r2SCAN run on Ca1 N2 Sn1 (space group Pna21) finished: bulk modulus = 102 GPa
r2SCAN run on C15 LaMg2 (space group Fd-3m), (331) face finished: surface energy = 0.94 J/m²
r²SCAN+rVV10 run on Cu1 O8 W2 Y1 (space group P2/c) finished: theoretical band gap = 1.09 eV
r²SCAN+rVV10 run on β-NaFeO2-type CdGeN2 finished: bulk modulus = 167 GPa
Boltzmann equation in r²SCAN run on Zr3SnO8 (space group P2), temperature: 300, grain: 20 finished: mean lattice thermal conductivity at 300 K by the Boltzmann equation in r2SCAN = 7.60 W/(m K), lattice thermal conductivity in its worst direction at 300 K by the Boltzmann equation in r2SCAN = 5.58 W/(m K), ratio of the best direction's lattice thermal conductivity to the worst's at 300 K by the Boltzmann equation in r2SCAN = 1.65, mean width of the phonons, as a share of their frequency, at 300 K by the Boltzmann equation in r2SCAN = 1.71 %, share of the lattice thermal conductivity that is tunnelling between modes at 300 K by the Boltzmann equation in r2SCAN = 5.52 %, mean lattice thermal conductivity in r2SCAN at 300 K in grains of 20 nm = 3.67 W/(m K)
PBE0 run on Cs6 F8 Pb1 (space group R-3) finished: static permittivity = 12.3
harmonic phonons in HSE06 (as a correction to r²SCAN's, with PBEsol+U's Born charges) run on Mn5 Na4 O12 (space group C2/c) finished: mean phonon frequency by HSE06 = 400 cm⁻¹, zero-point energy by HSE06 = 74.4 meV per atom, lowest phonon among the waves that double the cell (negative if imaginary) by HSE06 = 49 cm⁻¹, top of the phonon spectrum by HSE06 = 747 cm⁻¹, root-mean-square displacement of O along one axis at 0 K by HSE06 = 0.0523 Å, mean force constant of O by HSE06 = 239 N/m
r2SCAN run on La1 Te3 Y1 (space group Pnma) finished: volume = 32.6 Å³ per atom
phonons alone in r²SCAN, at 300 K run on Ba3 Ge2 N2 (space group P21/m) finished: mean free path of electrons at 300 K in r2SCAN = 9.1 nm
r²SCAN, quasi-harmonic to first order run on B6 Co20 Mn3 (space group Fm-3m) finished: mean linear thermal expansion at 300 K by r2SCAN = 12.8 10⁻⁶/K, mean linear thermal expansion from 300 to 1000 K by r2SCAN = 14.4 10⁻⁶/K, mean Grüneisen parameter at 300 K by r2SCAN = 2.09, thermal pressure coefficient at 300 K by r2SCAN = 7.70 MPa/K
r2SCAN run on Ga1 Mn1 O5 Sr2 (space group Ima2) finished: volume = 13.3 Å³ per atom [measured: volume 13.39 Å³/atom (diffraction)]
r²SCAN+rVV10 run on thiospinel CuIr2S4, wavelength: 633, thickness: 10 finished: contrast of the reflectance between polarisations at 633 nm = 0 points
HSE06 run on Bi1 La3 O7 (space group Cmcm) finished: theoretical least direct gap = 3.20 eV, density = 7.04 g/cm³, energy above competing phases = -43 meV/atom
Boltzmann equation in the hybrid HSE06 run on rock-salt ScAs (space group Fm-3m), temperature: 300, grain: 20 (remark: without scattering by electrons; metallic, and in good metals electrons carry most of the heat; the lattice part leaves out scattering by electrons, so may be too high) finished: mean lattice thermal conductivity at 300 K by the Boltzmann equation in HSE06 = 40.79 W/(m K), lattice thermal conductivity in its worst direction at 300 K by the Boltzmann equation in HSE06 = 40.79 W/(m K), ratio of the best direction's lattice thermal conductivity to the worst's at 300 K by the Boltzmann equation in HSE06 = 1.00, mean lattice thermal conductivity in HSE06 at 300 K in grains of 20 nm = 12.6 W/(m K)
r2SCAN run on MgCd2ZnTe4 (space group I-42m) finished: volume = 33.1 Å³ per atom
HSEsol run on Cd1 I2 O2 Sr2 (space group C2/m) finished: volume = 25.1 Å³ per atom